Calculated properties

[HSEsol] inverse Heusler AlCoMn2 (space group F-43m), +1.8% shear strain between [110] and [001] (remark: doubtful): net magnetic moment μ = 0.5 Bohr magnetons per atom [observed: AlCoMn2 (F-43m): net moment = 0.482 μB/atom (on a polycrystal)]
[DD-r²SCANH] C16H10ZnN4S4 (space group C2), +1% biaxial strain in the (010) plane: computed smallest valence-to-conduction band gap at the same k-point = 4.890 eV
[r²SCAN] RbS4Sc2Tl (space group P-6m2): V/N = 24 Å^3/atom
[PBEsol] ordered Hf1.5Ti0.5Ni3 (space group Amm2): formation enthalpy = -0.5 eV atom⁻¹